Calculated properties

BiYLaO2 in C2/m, No. 12 | r²SCAN+rVV10 | spin polarisation of the current, negative for the minority spin: 0.0 % | root-mean-square Fermi velocity: 11.07 10⁵ m/s | lowest plasma frequency of any direction: 0.10 eV | resistivity times mean free path: 52.9 10⁻¹⁶ Ω m² | resistivity times mean free path, along the best axis: 17.7 10⁻¹⁶ Ω m² | highest plasma frequency: 5.54 eV
CsLaC2N4 in R-3m, No. 166 | r²SCAN | energy of formation: -0.73 eV/atom
InKC4 in P6/mmm, No. 191 | r²SCAN+rVV10 | energy of formation: -0.11 eV/atom
PbPtO3 in R-3 | r²SCAN | density: 9.03 g/cm³ | energy above competing phases: 29 meV/atom | cohesive energy: 4.29 eV/atom
Sn2SbTe2 in I4/m, No. 87 | r²SCAN | volume: 31.6 Å³/atom
W5Ti2Hf in I4/mmm, No. 139 | PET-OMAD | rise of pressure for each kelvin at fixed volume and 300 K by a learned potential: 4.39 MPa/K
SnCa3H2 in Cmcm, No. 63 | r²SCAN | calculated band gap: 0.39 eV
BiThAs in P4/nmm, No. 129 | r²SCAN | density: 10.11 g/cm³ | energy above competing phases: 51 meV/atom | cohesive energy: 4.71 eV/atom | states at Fermi level: 0.24 per eV per atom
ScIn2P3S12 in I-4 | r²SCAN+rVV10 | calculated band gap: 2.08 eV
In2Pb2Te3 in R-3m, No. 166 | optB88-vdW | volume: 34.4 Å³/atom
Li4H3 in P-3m1, No. 164 | r²SCAN+rVV10 | calculated band gap: 0.00 eV
InGeSbO6 in P4_2nm, No. 102 | HSE06 | energy of formation: -1.54 eV/atom
Ga5Sn2As7I2 in Imm2 | r²SCAN+rVV10 | volume: 26.7 Å³/atom
CsGe2I5 in Cmm2, No. 35 | HSE06 | calculated least direct gap: 1.37 eV
KH4ClF4 in C2, No. 5, gap: G0W0, wavelength: 157, thickness: 500 | G0W0@r²SCAN | calculated band gap by G0W0 to which the spectrum is moved: 10.44 eV
Ti3YB2 in P6/mmm, No. 191 | PBEsol | energy of formation: -0.31 eV/atom
Sn4Ca in I4/m, No. 87 | r²SCAN | width of the hyperbolic range of photon energy: 0.00 eV | chroma C*: 3 | lightness L*: 89 | redness a*: 0.00 | yellowness b*: -2 | least plasma energy over polarisations: 4.43 eV
PdY5Te4 in R-3m, No. 166 | r²SCAN, for the best-conducting or the mean polarisation (remark: above a zero of ε1 at 2.05 eV that is too damped to count) | energy of the lowest plasmon for the best-conducting or the mean polarisation: 15.48 eV
Cd2GeSiAs4 in I-4, No. 82 | r²SCAN+rVV10 | volume: 24.3 Å³/atom
GaLa3 in I-42m, No. 121 | r²SCAN+rVV10 | energy of formation: -0.32 eV/atom
tetragonal TlSe in I4/mcm | HSE06 | calculated band gap: 0.48 eV; vs experiment: band gap = 0.75 eV (tetragonal)
ScYB4C4 in P4/m, No. 83 | r²SCAN | net moment: 0.00 μB/atom
CdHgSiTe4 in Pc, No. 7 | G0W0@r²SCAN | least direct gap by G0W0 from r2SCAN: 1.92 eV | excess of the least direct gap over the band gap by G0W0 from r2SCAN: 0.00 eV
Ti4C2H3 in P3m1, No. 156 | r²SCAN | net moment: 0.00 μB/atom
Bi2O5Te in Cmc2_1, No. 36 | r²SCAN+rVV10 | lowest optical vibration at Γ: 35 cm⁻¹ | highest vibration at Γ, with the longitudinal shift: 733 cm⁻¹
HfGeTe4 in Cmc21 | G0W0 with spin-orbit coupling | calculated band gap: 0.74 eV; vs experiment: band gap = 0.6 eV (UV-vis-NIR absorption)
rhombohedral GaLaO3, temperature: 300 | r²SCAN | share of the heat-carrying phonons' scattering that is by four-phonon collisions at 300 K by the Boltzmann equation in r2SCAN: 18 % | free path beyond which half of the heat is carried at 300 K by the Boltzmann equation in r2SCAN: 2.8 nm
NaSbP2S6 in P2_1, No. 4 | at 0 K, r²SCAN+rVV10 | largest clamped Pockels coefficient r: 12.71 pm/V | clamped n³r in the best direction: 184.8 pm/V | largest clamped n³r over the permittivity along the field: 15.32 pm/V
Li3H2 in R-3m, No. 166 | phonons alone in r²SCAN, at 300 K | mean free path of electrons at 300 K in r2SCAN: 20.2 nm
MnTlIO6 in P312, No. 149 | r²SCAN+U | density: 5.76 g/cm³ | energy above competing phases: 22 meV/atom
PaLiN2 in R-3m, No. 166 | HSE06, on the structure from optB86b-vdW, of the electrons alone | refractive index in HSE06: 2.727 | birefringence in HSE06: 0.421
Pt3NaB in P6/mmm, No. 191 | r²SCAN | energy of formation: -0.51 eV/atom